compound	symmetry	theory	remark	result	lab value
GeSeS	P21/c	HSE06	-	theoretical minimum direct energy gap 2.99 eV	-
BaSrTi2O6	P4/mmm	HSE06	-	theoretical minimum direct energy gap 3.52 eV; mass density 5.68 g/cm^3; decomposition energy ΔEd (compound minus competing phases) 6 meV per atom	BaSrTi2O6 (alloy, Pm-3m): smallest direct gap 3.96 eV (film, optical transmittance)
ZrTiS4	P-3m1	HSE06+D3	-	theoretical minimum direct energy gap 1.04 eV; theoretical band gap including spin-orbit coupling 0.76 eV; mass density 3.77 g/cm^3; decomposition energy ΔEd (compound minus competing phases) 34 meV per atom	-
AgCuHgSiSe4	I-4	HSE06	-	theoretical minimum direct energy gap 0.86 eV; theoretical band gap including spin-orbit coupling 0.79 eV	-
ZnSbO2Cl	P21/c	HSE06	-	theoretical minimum direct energy gap 4.39 eV	-
Ag2In2SeS3	C2	HSE06	-	theoretical minimum direct energy gap 1.34 eV; theoretical band gap including spin-orbit coupling 1.33 eV	-
CsCd2Cl5	Cmcm	HSE06	-	theoretical minimum direct energy gap 4.37 eV	-
CsAuSiS3	C2/m	HSE06	-	theoretical minimum direct energy gap 3.20 eV; theoretical band gap including spin-orbit coupling 2.78 eV	-
NiTiF6	R-3	HSE06	-	theoretical minimum direct energy gap 5.01 eV	-
Cs2SiP2	Ibam	HSE06	-	theoretical minimum direct energy gap 2.42 eV; theoretical band gap including spin-orbit coupling 2.01 eV	-
DyCrO4	I41/amd	HSE06	4f levels left out	theoretical minimum direct energy gap 2.34 eV	-
Ba3MgNb2O9	P-3m1	HSE06	-	theoretical minimum direct energy gap 4.48 eV	-
CdMoTeO6	P-421m	HSE06	-	theoretical minimum direct energy gap 4.40 eV	band gap 3.59 eV (tetragonal)
Na2TlGdCl6	P21	HSE06	-	theoretical minimum direct energy gap 5.47 eV	-
K2BaSnTe4	I-42m	HSE06	-	theoretical minimum direct energy gap 1.57 eV	-
TbInGe2O7	C2	HSE06	4f levels left out	theoretical minimum direct energy gap 4.71 eV	-